DFT results

Q: What does r²SCAN+rVV10 give for SnCdO2 [Cm] (on the lattice of SnGeO2)?
A: The theoretical lowest direct bandgap is 2.061 eV.

Q: What does PBEsol give for BaIn₂Si₂ [P4mm, No. 99] (remark: doubtful)?
A: The density of states within about 0.2 eV of the Fermi energy is 0.174 states/eV per atom.

Task: estimate the LDA result for Pt₃PdSi₄ [Pm, No. 6] (remark: doubtful: it includes the strain energy of another functional's geometry).
Answer: E_form -0.70 eV/atom

Q: What does revPBE give for Fe3CoPt3Ni5 [Pmmm]?
A: The density of states within about 0.4 eV of the Fermi energy is 0.866 states/eV per atom, the spin polarization near EF is -51.63 % and the maximum spin magnetic moment on a single atom is 2.989 μB.

Q: What does HSE06 give for delafossite CuRhO₂?
A: The theoretical Eg is 2.27 eV.
Experimentally, it has a band gap of 1.9 eV (3-layer polytype, powder, absorption edge in diffuse reflectance).

Q: What does PET-OMat-S+D3(BJ) (machine-learned potential) give for zirconium titanate [I4̄m2, No. 119] (+1% biaxial strain in the (001) plane)?
A: The E_strain is 2.172 meV atom⁻¹ and the average in-plane stress (tensile positive) is 2.686 GPa.

Q: What does LDA give for AgNiP [Pnma, No. 62]?
A: The density of states within about 0.4 eV of the Fermi energy is 0.443 states/eV per atom.

Q: What does PBEsol give for rutile GeO2 [P42/mnm] (-3.6% uniaxial strain along [001])?
A: The theoretical lowest direct bandgap is 1.957 eV.
In the lab, unstrained GeO2 (rutile, P42/mnm) shows a band gap of 4.68 eV (10 K, optical absorption).

Q: What does PBEsol give for InGaAl₂As₃Sb [P2₁, No. 4]?
A: The theoretical Eg is 0.59 eV.

Task: estimate the PBEsol result for YTlO3 [R32].
Answer: second-order elastic constant C33 160.0 GPa, second-order elastic constant C44 38.10 GPa and orientationally averaged effective hole mass (harmonic average) 1.926 m₀

Q: What does PET-MAD-S 1.6 (machine-learned potential) give for a sheet of Mo₂SeS₃ (+2.4% uniaxial strain along a shortest lattice vector, other dimensions held)?
A: The E_strain is 6.454 meV atom⁻¹ and the 2D uniaxial stress σ (positive in tension) is 2.809 N/m.

Q: What does PBE+U give for KNb₂VO₇ [Pmc2₁, No. 26]?
A: The net spin moment is 0.18 μB/atom.

Task: estimate the PBE+SOC result for a sheet of indium monoselenide.
Answer: electron affinity 4.23 eV

Task: estimate the PBE result for Pt₂Cu₃ [P6₃/mmc, No. 194].
Answer: mass density 11.87 g/cm^3, ⟨dNN⟩ 2.522 Å, a-axis lattice constant 3.843 Å, c-axis length 12.70 Å and mean first-shell distance ⟨R⟩ for the Cu site 2.544 Å

Q: What does PBEsol give for sulphur [Pm3̄m, No. 221] (at 4.5 GPa) (remark: doubtful)?
A: The ΔH relative to P3221 is 232.8 meV atom⁻¹.

Q: What does SevenNet-0+D3(BJ) (machine-learned potential) give for Mg₂ZrSiO₆ [R3, No. 146]?
A: The second-order elastic constant C44 is 77.72 GPa, the VRH Poisson's ratio is 0.260, the longitudinal wave speed cL in a polycrystal is 7.691 km/s, the transverse elastic wave velocity in the polycrystal is 4.379 km/s and the Debye temperature from elastic constants is 671.2 K.

Q: What does PBEsol give for TiNbCo6 [P4/mmm] (+2% uniaxial strain along [001], other dimensions held)?
A: The density of states within about 0.2 eV of the Fermi energy is 1.150 states/eV per atom and the axial stress under uniaxial loading (tensile positive) is 6.794 GPa.

Task: estimate the PBE0@PBE result for Cd4HfSnO8 [P2/m].
Answer: theoretical lowest direct bandgap 3.118 eV

Task: estimate the HSE06 result for a sheet of WSeTe.
Answer: theoretical lowest direct bandgap 1.830 eV

Task: estimate the PBEsol result for FeCo₂Ge [Fm3̄m, No. 225] (on the lattice of FeCo2In).
Answer: net spin moment 1.46 μB/atom
Experimentally, unstrained FeCo2Ge (Fm-3m) has a net moment of 1.44 μB/atom.

Q: What does HSE06 give for a sheet of MnPTe₃?
A: The net spin moment is 0.20 μB/atom.

Task: estimate the MS2 result for HfTaSnS6 [P3m1] (at 2 GPa).
Answer: density of states within about 0.2 eV of the Fermi energy 0.244 states/eV per atom

Q: What does PBE give for lead monoxide [Fm3̄m, No. 225]?
A: The volume is 17.9 Å^3/atom.
Experimentally, PbO (P4/nmm) has a volume of 19.65 Å³/atom (30 K, diffraction).

Task: estimate the PBEsol result for ferroelectric LN.
Answer: mass density 4.667 g/cm^3, ⟨dNN⟩ 1.917 Å, a-axis lattice constant 5.134 Å, c-axis length 13.83 Å and closest interatomic contact involving niobium 1.884 Å
As measured, it has a density of 4.64 g/cm³ (trigonal 3m, single crystal) and a = 5.15, c = 13.863 Å (ferroelectric, single crystal, hexagonal axes).

Q: What does r2SCAN give for wurtzite magnesia [P6₃mc, No. 186] (+2% biaxial strain in the (11-20) plane)?
A: The conduction-band effective mass is 0.36 m₀.

Q: What does r²SCAN+rVV10 give for HS [F4̄3m, No. 216]?
A: The mass density is 2.610 g/cm^3, the ⟨dNN⟩ is 1.897 Å, the a-axis lattice constant is 4.382 Å and the closest interatomic contact involving hydrogen is 1.897 Å.

Q: What does PBE give for HfNiSi2 [Pmn21] (-1.5% uniaxial strain along [100])?
A: The density of states within about 0.2 eV of the Fermi energy is 0.280 states/eV per atom, the E_strain is 1.689 meV atom⁻¹ and the axial stress under uniaxial loading (tensile positive) is -2.518 GPa.

Q: What does PBEsol give for LiZn4PBi2 [P4/mmm] (at 4.5 GPa)?
A: The volume is 23.7 Å^3/atom.

Q: What does PBEsol give for YSc2GaN4 [P1]?
A: The conduction-band effective mass is 0.31 m₀.

Q: What does PBEsol give for γ-lithium orthothiophosphate?
A: The theoretical Eg is 2.68 eV.

Q: What does HSE06 give for indium monotelluride [P6₃/mmc, No. 194] (on the lattice of InSe)?
A: The theoretical lowest direct bandgap is 1.908 eV.
In experiments on unstrained InTe (tetragonal TlSe-type, I4/mcm), the band gap is 0.4 eV (77 K, scanning tunnelling spectroscopy).

Q: What does PBEsol give for wurtzite indium(III) antimonide [P6₃mc, No. 186]?
A: The volume is 34.7 Å^3/atom.
Experiment gives InSb (F-43m) a volume of 33.98 Å³/atom (diffraction).